Crystal, Symmetry, Functional, Remark, Volume [Å³/atom], experimental value
YSc4Al2N7, Cm, r2SCAN, doubtful: this method may have relaxed the cell to another structure than the given one, 11.3, -
CGeSi4, "Cm, monoclinic", PET-MAD-S 1.6 (machine-learned potential), -, 16.7, -
Cu2WS4, P-42m, PET-OMAD-S+D3(BJ) (machine-learned potential), -, 19.5, -
rock-salt lead monoselenide, -, PET-MAD-S 1.6 (machine-learned potential), -, 29.6, volume = 28.71 Å³/atom (diffraction)
BaMgGe, P4/nmm, PBEsol, -, 27.9, volume = 28.42 Å³/atom (diffraction)
cubic boron nitride, -, PBEsol, -, 5.9, volume = 5.91 Å³/atom (diffraction)
ClCsITl, "P4mm, tetragonal", PBE, -, 48.2, -
Na2MnCl4, Pbam, PBE, -, 23.4, volume = 22.66 Å³/atom (diffraction)